Compound, Symmetry, Case, Method, Calculated smallest direct gap [eV], experiment
ordered InSe0.5S0.5, P-3m1, -, GW (G0W0@PBEsol), 1.154, -
ordered Sn0.2Ge0.8Te, I4/mmm, -, DFT-PBE, 0.209, -
ordered Ge0.5Si2.5N4, R-3m, -0.75% (0001) biaxial strain, HSE06@PBE, 3.844, -
NaLiO, F-43m, -, GW (G0W0@LDA), 5.220, -
Bi2TeO6, Cmce, -, HSE06@PBE, 2.559, -
cobalt blue (CoAl2O4), -, -, DFT (LDA), 0.470, "CoAl2O4 (Fd-3m): band gap 3.9 eV (powder, nanostructure, diffuse reflectance)"
tetragonal zircon BiVO4, -, P = 3 GPa, hybrid DFT (HSE06), 3.529, -
HfO2, Pbca, -, DFT-PBE, 4.506, HfO2 (phase not stated): smallest direct gap 5.9 eV